Compound & Symmetry & Method & Result & measured \\
\hline
VSe₅ & C2 & HSE06 & theoretical Eg^dir 1.77 eV & - \\
TiF₂ & P4₂/mnm & HSE06 & theoretical Eg^dir 2.59 eV & - \\
La2Si2O7 & C2/m & HSE06 & theoretical Eg^dir 6.33 eV; D_calc 4.58 g/cm³; energy relative to the most stable decomposition products 51 meV atom⁻¹ & La2Si2O7 (monoclinic, P21/c): density 4.85 g/cm³ \\
BeSiSb₂ & I-42d & r2SCAN+rVV10 & theoretical Eg^dir 0.98 eV & - \\
BiAsTeSe₂ & R3m & HSE06 & theoretical Eg^dir 0.69 eV & - \\
LiNbO3-type FeScO3 & R3c & HSE06 & theoretical Eg^dir 4.12 eV & - \\
β-cristobalite SiO₂ & Fd-3m & HSE06 & theoretical Eg^dir 7.17 eV; D_calc 1.97 g/cm³; energy relative to the most stable decomposition products 12 meV atom⁻¹ & density 2240 kg/m³ (β-cristobalite, high-temperature form); SiO2 (P42/mnm): optical gap 8.75 eV (single crystal, 290 K, optical absorption threshold) \\
GaZrO4 & P21/c & r²SCAN & theoretical Eg^dir 1.48 eV & - \\